Computed values

PET-MAD-S 1.6 (machine-learned potential) gives Al1 As2 Ga1 In2 Sb2 (No. 25) an incompressibility of 52 GPa.

GGA-PBE gives Rb2 Se3 (No. 36) a computed min. direct gap of 0.914 eV.

TPSS predicts that a two-dimensional crystal of Sb2 Sn1 Te4 (No. 166) (2 layers) has a hole eff. mass (directional harmonic avg.) of 0.940 m_e.

vdW-DF-cx predicts that C substituting for Ge (site 1 of 4) in SnSi3Ge4 (P1) (1 in 16) (remark: doubtful: it includes the strain energy of another functional's geometry) has a substitutional energy of 1.9 eV.

PET-MAD-S 1.6 (machine-learned potential) gives phi-AgIn2 (I4/mcm) a cell volume per atom of 23 Å³/atom. Experiment gives it a volume of 22.17 Å³/atom (diffraction).

MACE-MPA-0 (machine-learned potential) gives Pb2 S1 Te1 (No. 123) an incompressibility of 41 GPa.

r²SCAN gives Ag1 As1 Cd1 O4 (No. 63) (remark: doubtful: it includes the strain energy of another functional's geometry) an E$_{form}$ of -1.2 eV atom⁻¹.

r2SCAN+D3(BJ)-ATM gives a neutral selenium vacancy (V$_{\mathrm{Se}}$) (site 3 of 8) in Hf4 S2 Se8 Ti1 (No. 156) (45-atom cell) a D(E) averaged from about 0.4 eV below to about 0.4 eV above E$_{F}$ of 0.210 states/eV per atom.